When an ordered monolayer of the phosphonic acid C4H11O3P (R-PO(OH)2 → RPO3H* + H*, R = butyl, H* on a surface anion) on bare tetragonal SrTiO3(001), SrO-ended is calculated with r²SCAN+rVV10 on rev-vdW-DF2 geometries (remark: this kind of calculation missed its lab check; at one density or more, protons moved, so the layer isn't quite the equation's product; at one density or more, includes a rearrangement of the surface), the most favourable monolayer density in terms of energy per molecule (of 2.2, 3.3 and 4.95) is 2.20 molecules/nm². When interstitial Cl (Cl_i) diffusion in orthorhombic MoN (molybdenum mononitride) (space group Pnma) (relaxed state Cl sitting on a N site, N expelled, highest migration saddle along [010], Cl surrounded by 4 Mo and 4 N, host Mo atoms moved off lattice positions) is calculated with DFT (r2SCAN) (remark: rough, from a coarse k-mesh), the relaxation volume is 25.7 Å^3. When an O atom (neighbours Ga at 1.82 Å (which has 4 O), Zn at 1.93 Å (3 O), In at 2.11 Å (6 O)) in amorphous 1:4:1 indium-gallium-zinc oxide (non-defective cell, melt-quench realization 4, spectrum broadened by 1 eV, photon energies calibrated using the experimental ZnO peak) is calculated with r²SCAN with a full core hole (remark: not checked against measurements; a learned potential made the glass), the O K-edge σ_abs at peak 1 of 3 is 1.08 Mb, the O K-edge XAS intensity at the top of peak 2 of 3 (as a cross section) is 0.79 Mb and the maximum cross-section of the 3rd of 3 peaks in the O K-edge absorption spectrum is 0.40 Mb. When Ga on a lattice site (Ga_C) in cubic C (carbon) (space group Fd-3m) (charge +1, spin 1, about C3v symmetry, nucleus: C with 4 C at 1.51 to 1.56 Å, 1.51 Å from the atom with the most spin, mean of 6 alike) is calculated with hybrid DFT (HSE06) (remark: probably depends on the cell's size), the ¹³C isotropic hyperfine parameter a_iso is -3.57 MHz, the ¹³C anisotropic hyperfine parameter b (A∥ = a + 2b) is 1.82 MHz, the site spin magnetisation (Voronoi-cell integration) is 0.024 electrons and the p-projected spin magnetization within the atom's PAW sphere is 0.015 electrons. We ran collision-limit rate theory on PBE0-D3(BJ)//ωB97X-D3(BJ) on the gas-phase protolysis Sc(NH2)2Br + NH3 → Sc(NH2)3 + HBr (remark: the same calculation in ωB97M-V missed its lab check on rates; no saddle was found, and the real rate may be far lower; the pair may be trapped as a complex) and found that its upper bound on log10(k∞/cm³ molecule⁻¹ s⁻¹) at 100 °C is -27.8, its upper bound on log10(k∞/cm³ molecule⁻¹ s⁻¹) at 200 °C is -23.9, its upper bound on log10(k∞/cm³ molecule⁻¹ s⁻¹) at 300 °C is -21.3 and its upper bound on log10(k∞/cm³ molecule⁻¹ s⁻¹) at 400 °C is -19.5. When a complex of a H interstitial defect and Ca at the Ga position (H_i–Ca_Ga) in wurtzite gallium(III) nitride (charge +1, spin 1/2, about C1 symmetry, nucleus: N with 3 Ga at 1.96 to 1.98 Å and 1 Ca at 2.28 Å, with the most spin) is calculated with PBEsol on HSE06 geometries, the ¹⁴N Fermi contact hyperfine constant is 10.6 MHz, the axial part b of the ¹⁴N hyperfine interaction (A∥ = a_iso + 2b) is 15.4 MHz, the e²Qq/h (¹⁴N) is 0.29 MHz and the site spin magnetisation (Voronoi-cell integration) is 0.336 electrons. We ran LAK on r²SCAN geometries on Ia-3 In2O3 containing 1.9×10²¹ Ce atoms/cm³ in place of 6.25% of the In atoms (periodic neutral impurity centers of point group 2, first coordination shell of 6 O, pristine r2SCAN lattice vectors, non-SOC calculation) (remark: not checked against measurements; another form is close in energy, and other methods may prefer it; dopant states pin the Fermi level, so the carrier count is an estimate) and found that its doping-induced shift of the lowest level of the split valence band edge (minority spin) is -0.165 eV, its VBM spectral weight in the lowest of its split levels (minority spin) is 18 %, its shift of the second-lowest minority-spin VBM-derived level upon doping is -0.048 eV and its minority-spin spectral weight of the second-lowest level of the split valence band edge is 74 %. When a complex of a H interstitial defect and Ti at the Hf position (H_i–Ti_Hf) in HfZrO4 (HZO) (space group Pc) (polar orthorhombic phase, Hf and Zr in alternate (001) planes, charge 0, C1 symmetry, atom: the defect's H, with 1 O, 1 Ti and 1 Zr as neighbours) is calculated with DFT (r2SCAN), the Einstein wavenumber ν̃_E in the stiffest direction with the remaining atoms held fixed is 3514 cm⁻¹, the single-atom vibrational frequency along the axis of intermediate stiffness with all other atoms frozen is 874 cm⁻¹ and the lowest vibrational wavenumber from the single-atom partial Hessian (all other atoms frozen) is 748 cm⁻¹. When Ag at the La position (Ag_La) in cubic lanthana (Wyckoff position 24d, coordinated by 6 O at an average distance of 2.45 Å) is calculated with r²SCAN with HSE06 band edges (remark: less sure for a partly filled d or f shell; r2SCAN misplaces the host's 4f levels; a charge may not be stable; the host's gap may be too narrow), the (−/0) thermodynamic transition level above the valence band edge is 1.73 eV, the (−/0) thermodynamic transition level below the conduction band edge is 3.19 eV, the (2−/−) thermodynamic transition level above the valence band edge is 1.90 eV and the (2−/−) thermodynamic transition level below the conduction band edge is 3.02 eV. We ran DFT (r2SCAN) on vacancy-mediated migration of Zn in hexagonal Zr (zirconium) (space group P6_3/mmc) (substitutional on the Zr site, paired with V_Zr) (remark: this method missed its lab check on differences between solutes) and found that its intrinsic diffusion activation energy (equilibrium vacancies) is 3.15 eV and its Q at fixed vacancy concentration is 0.85 eV. When gaseous IrOF3 (name: trifluorooxoiridium) is calculated with G0W0@ωB97X-D3(BJ)//ωB97X-D3(BJ) (remark: not checked against measurements), the binding energy of occupied level 13 counted down from the HOMO, degenerate levels counted once is 37.0 eV. We ran LAK on r²SCAN geometries on an O atom (bonded to 3 In; 3.58 Å from the defect) at an O vacancy holding one H (charge -1; as H on metal; the missing O was bonded to 2 In and 2 Zn; nearest metals Zn at 1.7 Å, In at 2.2 Å, Zn at 2.3 Å, In at 2.6 Å and Zn at 3.7 Å) in amorphous 3:1:1 indium-gallium-zinc oxide (remark: such values missed their lab check; a learned potential made the glass; it may ionize in a larger cell; metals trap two of the electrons, and in HSE06 such forms are almost never as stable as charge +1) and found that its ¹⁷O C_Q is 4.88 MHz. We ran r²SCAN with HSE06 band edges on Be at the Zr position (Be_Zr) in t-zirconium dioxide (remark: the host's gap may be too narrow; the carriers probably lie mostly on the host's atoms) and found that its (2+/3+) thermodynamic transition level above the valence band edge is 1.33 eV, its (2+/3+) thermodynamic transition level below the conduction band edge is 4.38 eV, its (2−/2+) thermodynamic transition level above the valence band edge is 1.63 eV and its (2−/2+) thermodynamic transition level below the conduction band edge is 4.08 eV. We ran DFT (r2SCAN) on an O atom (bonded to 1 Ga and 3 Zn; 3.06 Å from the defect) at interstitial H (charge -1; as a hydroxyl; nearest metals Ga at 2.3 Å, Zn at 2.4 Å, Zn at 2.7 Å, In at 2.8 Å and Ga at 2.8 Å) in amorphous 1:3:2 indium-gallium-zinc oxide (remark: such values missed their lab check; a learned potential made the glass; metals trap two of the electrons, and in HSE06 such forms are almost never as stable as charge +1; includes a lasting rearrangement of the glass) and found that its ¹⁷O C_Q is 2.21 MHz and its electric field gradient asymmetry parameter is 0.77. When the reaction MoCp2Cl2* → MoCpCl2* + (Cp)* on Mo(110) precovered with 1.7 (Cp) per nm² (simulation cell of 1.75 nm² in the surface plane) is calculated with harmonic transition-state theory on optB88-vdW//rev-vdW-DF2 (remark: the same calculation in rev-vdW-DF2 missed its lab check on clean surfaces' barriers; the path may rise further; any barrier to entering the layer is left out; only an estimate, as no saddle converged; may be too fast, as any rise to the separated fragments isn't counted), the decadic logarithm of the reactive sticking coefficient at 300 °C in the absence of blocking by the layer is 0.0. When an O atom (bonded to 2 In and 2 Zn; 2.94 Å from the defect) at an O vacancy (charge 0; the missing O was bonded to 2 In and 2 Zn; nearest metals Zn at 1.5 Å, Zn at 1.6 Å, In at 2.3 Å, In at 2.6 Å and Zn at 2.9 Å) in amorphous InZnO_x (In/Zn = 1/2) is calculated with LAK on r²SCAN geometries (remark: such values missed their lab check; a learned potential made the glass; the sign means little, as η is near 1), the ¹⁷O C_Q is -2.87 MHz. When a complex of Te on a lattice site and Au on a lattice site (Te_Si–Au_Si) in diamond cubic silicon (charge +1, spin 1, about C3v symmetry, nucleus: Si with 4 Si at 2.34 to 2.36 Å, 5.79 Å from the atom with the most spin, mean of 3 alike) is calculated with r²SCAN on HSE06 geometries (remark: the ground state is unsure; the isotropic part lacks core polarization), the ²⁹Si isotropic hf coupling (Axx + Ayy + Azz)/3 is -6.85 MHz and the anisotropic HF interaction constant b for ²⁹Si (defined by A∥ = a + 2b) is -1.55 MHz. When N diffusion into the Nb(110) surface (N at 1.6 at./nm², from its strongest binding site on the surface to its strongest within 2.15 Å below it) is calculated with r²SCAN+rVV10 on rescaled rev-vdW-DF2 geometries (remark: the same calculation in rev-vdW-DF2 missed its lab check), the effective barrier for the overall process, ZPE not included is 1.28 eV. We ran DFT-PBEsol on diffusion of interstitial Al along the Σ3(112)[1-10] symmetric tilt grain boundary of IrAl with the CsCl structure (remark: not checked against measurements) and found that its defect formation energy at the boundary minus that of the same defect in bulk IrAl is -2.75 eV. When S at the O position (S_O) in quartz-type germania (total spin moment of 0 μB in the +2 charge state and 1 μB in the +1 charge state, with a metastable structure in the +1 charge state) is calculated with hybrid DFT (HSE06) (remark: it has rearranged away from the named sites; the same atoms are lower as another defect), the configuration-coordinate difference ΔQ between the q = +2 and q = +1 equilibrium geometries is 7.82 amu^½ Å and the peak atomic displacement for the +2/+1 charge-state pair is 0.46 Å. We ran HSE06 on r²SCAN geometries on an In atom (bonded to 5 O and 1 H; to 5 O without the defect; 2.07 Å from the defect) at interstitial H (charge -1; as H on metal; nearest metals Ga at 1.7 Å, In at 2.1 Å, Zn at 3.5 Å, Ga at 3.6 Å and Ga at 3.8 Å) in amorphous 1:2:1 indium-gallium-zinc oxide (remark: such values missed their lab check, which had only other elements; a learned potential made the glass; usually not the lowest form at this charge; includes a lasting rearrangement of the glass) and found that its nuclear quadrupole interaction constant C_Q(¹¹⁵In) is 416 MHz. When a Co interstitial defect (Co_i) in sapphire (aluminum oxide) (charge 0, spin 1/2, about C1 symmetry, nucleus: Al with 6 O at 1.89 to 1.95 Å, 2.31 Å from the atom with the most spin) is calculated with hybrid DFT (HSE06) (remark: this charge is never the stable one; the isotropic part lacks core polarization), the principal ²⁷Al hyperfine coupling of smallest magnitude is -11.1 MHz, the intermediate-magnitude principal value of the ²⁷Al hyperfine tensor is -14.8 MHz and the largest-magnitude principal value of the ²⁷Al hyperfine tensor is -14.9 MHz. When a complex of a vacant Sc site and N at the O position (Va_Sc–N_O) in cubic scandia (charge +1, C1 symmetry, local vibrational mode: the 2nd highest of 2, an asymmetric O-N-O stretch) is calculated with HSE06 at r²SCAN's lattice (remark: its lab check passed, but had no case like this), the harmonic wavenumber is 960 cm⁻¹. We ran DFT-PBEsol on the (501) surface of Pt (space group Fm-3m) (unreconstructed, vicinal to (100)) (remark: not checked against measurements) and found that its surface energy per unit area is 2.30 J/m^2. As measured, Pt (Fm-3m) has a mean surface energy of 2.49 J/m² (by extrapolating the liquid's surface tension to 0 K). When the Ru_Rh-O_i pair in cubic Rh (rhodium metal) (space group Fm-3m) (pair at 1.91 Å in a cell of 108 lattice sites, no bridging host atoms, 3 Rh in the first shell of O) is calculated with DFT (r2SCAN), the V_rel(pair) − ΣV_rel(isolated defects) is -0.1 Å^3, the greatest distance moved by a host atom is 0.26 Å, the partial charge on ruthenium from Bader analysis is 0.48 e, the d_min(Ru-Rh) is 2.50 Å, the Ru off-site displacement is 0.29 Å and the partial charge on oxygen from Bader analysis is -0.88 e. When the reaction AlH(CH3)2* → Al(CH3)2* + H* on Al-terminated γ-TiAl(110) precovered with 17.5 Al per nm² (simulation cell of 1.37 nm² in the surface plane) is calculated with RPBE//rev-vdW-DF2 (remark: this method puts whole depositions too far uphill; an adsorbed state may be short-lived), the ΔE_rxn (species adsorbed separately) is 0.31 eV. We ran HSE06 on r²SCAN geometries on a Ga atom (bonded to 4 O; 3.74 Å from the defect) at an O vacancy (charge 0; the missing O was bonded to 3 In and 1 Zn; nearest metals In at 1.9 Å, Zn at 1.9 Å, In at 2.1 Å, In at 3.2 Å and Zn at 3.5 Å) in amorphous 3:2:1 indium-gallium-zinc oxide (remark: such values missed their lab check; a learned potential made the glass; it may ionize in a larger cell) and found that its ⁷¹Ga C_Q is 16.5 MHz. We ran HSE06-D3(BJ)//r²SCAN+rVV10 on the etch step (*NH)2(*O)Si(OH) + HF(g) + NH3(g) → (*NH)2SiF(OH) + *OH + NH3(g) (HF breaking the Si-O back bond, with NH3 as the proton's relay) on a-Si2N2O (1.7 NH2 nm⁻², 3.4 OH nm⁻², 3.4 NH nm⁻²) (at the silicon atom that originally has 1.62 and 1.66 Å Si-O bonds and 1.70 and 1.73 Å Si-N bonds, losing the 1.66 Å bond, 1.18 nm² per cell) (remark: its edge-sharing tetrahedra may be unusually reactive; one patch of a glass that a learned potential made; one site of one small amorphous model; the surface is metastable, as it has a lower form) and found that its computed HOMO–LUMO gap of the thin slab after the step (including surface states, any gaseous product removed) is 5.26 eV, its top of the slab's occupied states relative to vacuum at the end of the step, with any evolved gas removed is -6.55 eV and its position of the slab's lowest empty electronic level after the step and loss of any gaseous product (vacuum level set to zero) is -1.29 eV. We ran r²SCAN on r²SCAN+rVV10 geometries on a Cl atom (in Cl2HSi; bonded to Si; Cl-Si 2.03 Å) of reacted SiHCl3 (split into Cl2HSi (on O) and Cl (on Zn)) on fluorinated wurtzite ZnO(10-10), with 11.9 F per nm² (coverage 0.75 per nm²) (remark: the surface is metastable, as it has a lower form; other products may be lower) and found that its ground-state QTAIM charge of Cl is -0.72 e, its Q_Bader of Cl (final state, incl. core-hole charge) is 0.03 e and its extra electrons in the adsorbate's Bader volumes with the core hole relative to the ground state (overestimate of charge transfer) is 0.14. We ran HSE06 (relaxed in HSE06) on amorphous tin zinc oxide (Sn:Zn = 1:1 in atomic ratio) with interstitial hydrogen (Δμ = 0 relative to ½H2, EF = CBM, sample 2 with 155 atoms) (remark: a learned potential made the glass; not checked against measurements; corrected for the glass's own relaxation) and found that its most-stable-site formation energy (charge -1, only hydridic H counted at -1) is 0.54 eV. We ran r²SCAN ΔSCF on a complex of Ti at the Al position and Mg at the Al position (Ti_Al–Mg_Al) in 2H-aluminum nitride (charge 0, atom: N with 1 Ti at 1.87 Å, 2 Al at 1.88 Å and 1 Mg at 2.07 Å, 1.9 Å from the defect) (remark: such values missed their lab check) and found that its EB(N 1s) − EB(N 1s, perfect crystal) is -0.11 eV, its initial-state component of the nitrogen 1s XPS chemical shift, referenced to the defect-free host is 0.24 eV and its ΔEB(N 1s) due to final-state effects (vs. the pristine host) is -0.35 eV. We ran DFT (LDA) on rutile-phase TiO2 containing 1 Ga and 1 V in place of Ti atoms per 16 formula units (T = 0 K, single domain, strain fixed at the zero-stress geometry, most favorable configuration found, SG Cm, ideal rutile cell axes, a ≤ b) (remark: the same calculation in r2SCAN+rVV10 missed its lab check; the cell is polar, so this may be a frozen ferroelectric's response; undoped rutile TiO2 comes out much too soft) and found that its average static dielectric constant is 153, its static k-value in the a direction is 142, its static εr along b is 142 and its static dielectric constant along c is 174.